Calculations on La2GaNiB2N2 in P-4m2 with SevenNet-0 (machine-learned potential) yield a bulk modulus of 161 GPa.
With r2SCAN, we obtain for NaSbO2 in C2/c a static dielectric constant of 18.0.
With evGW@r2SCAN, we obtain for SrLa2S2F4 in I4/mmm (-1% biaxial strain in the (001) plane) a computed band gap of 4.26 eV.
Calculations on BaTiP2O8 in P-3m1 with HSE06 yield a computed band gap of 4.15 eV. In the lab, BaTiP2O8 (phase not stated) shows a band gap of 3.8 eV (298 K).
Calculations on gray tin (Sn) (+1% (110) biaxial strain) with PET-OMat-S (machine-learned potential) yield a volume of 37.3 Å³ per atom. When unstrained Sn (Fd-3m) is measured, the volume is 34.19 Å³/atom (diffraction).
With PBEsol, we obtain for YCu2Ga3 in P6/mmm a lowest optical phonon at the zone centre (negative if imaginary) of 45.16 cm⁻¹, a resistivity from phonons at 300 K (in the basal plane) of 18.45 μΩ cm, a resistivity from phonons at 300 K (along c) of 16.62 μΩ cm, an electron-phonon coupling constant λ of 0.385 and an electrons' mean free path at 300 K of 9.297 nm.
With r2SCAN, we obtain for Sr4Te3S in Pm-3m a density of 4.480 g/cm³, a mean distance to the nearest neighbour of 3.285 Å, a lattice constant a of 6.571 Å, a mean distance from S to its 6 nearest neighbours of 3.285 Å and a mean distance from Te to its 6 nearest neighbours of 3.285 Å.
Calculations on theta-Al2O3 in C2/m (-1.5% uniaxial strain along [010]) with PBEsol yield an energy relative to the unstrained cell of 2.345 meV/atom and a uniaxial stress, positive in tension of -5.377 GPa.
With LDA, we obtain for MgTlBi in F-43m a bulk modulus of 42 GPa.
Calculations on NOCl in P21/c (at 4 gigapascals) with rVV10 yield a volume of 15.7 Å³ per atom.
With GAM, we obtain for CsTaF3 in Pm-3m (using the CsVF3 cell parameters) (remark: doubtful: the cells may be in different spin or electronic states, so their differences needn't come from the stated change) a highest zone-centre vibration of the computed cell of 403.2 cm⁻¹.
With HSE06, we obtain for HfTaPd10 in C2/m a computed band gap of 0.00 eV.